First-principles data

| Compound | Symmetry | System | Method | Remark | Result | measured |
|---|---|---|---|---|---|---|
| hexagonal ReFe<sub>3</sub> | P6<sub>3</sub>/mmc | (10-11) face, thickness t = 8.8 Å | LDA | doubtful | WF 4.50 eV | - |
| triclinic GaAl<sub>5</sub>P<sub>6</sub> | P1 | neutral oxygen in an interstitial position, relative to the pure elements, supercell of 48 atoms | PBE+D4 | doubtful: it includes the strain energy of another functional's geometry | E<sub>form</sub> -1.69 eV | - |
| In2S3 | R-3c | (10-11) surface, 5.5 Å film | WC | - | EA 4.70 eV | - |
| orthorhombic MgHg<sub>2</sub>ZnS<sub>4</sub> | Pmm2 | - | MACE-MPA-0+D3(BJ) (machine-learned potential) | - | E<sub>f</sub> -0.68 eV per atom | - |
| orthorhombic AlNbO<sub>4</sub> | Pnc2 | (010) face, thickness t = 11.5 Å | PBEsol | - | VBM depth below vacuum 7.26 eV | - |
| rhombohedral VTaC<sub>2</sub> | R-3m | neutral tantalum vacancy, 28-atom supercell | r²SCAN | - | D(E) averaged from about 0.4 eV below to about 0.4 eV above E<sub>F</sub> 0.358 states/eV per atom | - |
| hexagonal SiC | P-6m2 | - | LDA | - | mean atomic volume 12.9 Å³ per atom | SiC (R3m): volume = 10.33 Å³/atom (diffraction) |
| rhombohedral Sb<sub>2</sub>Te<sub>3</sub> | R-3m | freestanding sheet, number of layers: 2 | r2SCAN+D4 | - | calculated E<sub>g</sub>^dir 0.647 eV | - |
| PdNiSi2 | Pmn21 | neutral N interstitial, 32-atom cell, from the pure elements | PBEsol | - | E<sub>form</sub> 1.53 eV | - |
| trigonal SnGeSi | P3m1 | aluminum dopant on a tin site (next to 4 Ge), 1 of 8 replaced | PBEsol | - | D(E) averaged from about 0.4 eV below to about 0.4 eV above E<sub>F</sub> 0.149 states/eV per atom | - |
| hexagonal BN | P-6m2 | freestanding sheet, number of layers: 2 | r²SCAN | doubtful | EA 1.02 eV | BN (cubic, F-43m): electron affinity = -0.3 eV |
| tetragonal TaMo<sub>4</sub> | I4/m | - | optB88-vdW | - | D(E) averaged from about 0.4 eV below to about 0.4 eV above E<sub>F</sub> 0.522 states/eV per atom | - |
| tetragonal PbSn<sub>4</sub>Te<sub>5</sub> | I4/mmm | (110) face, thickness t = 12.9 Å | RPBE | - | EA 3.41 eV | - |
| cubic Li<sub>2</sub>AgSn | F-43m | (110) face, thickness t = 9.3 Å | PET-OMAD-S (machine-learned potential) | - | surface energy per unit area 0.71 J/m² | - |
| cubic ordered CuBr<sub>0.25</sub>Cl<sub>0.75</sub> | P-43m | - | GFN1-xTB (tight binding) | - | bulk elastic modulus 57 GPa | - |
| Sc2AlGaO6 | R3 | - | PBEsol | - | energy of mixing ΔE<sub>mix</sub> (reference states: Sc<sub>3</sub>GaO<sub>6</sub> and Al<sub>3</sub>GaO<sub>6</sub>, both in space group R3) 16.24 meV/atom | - |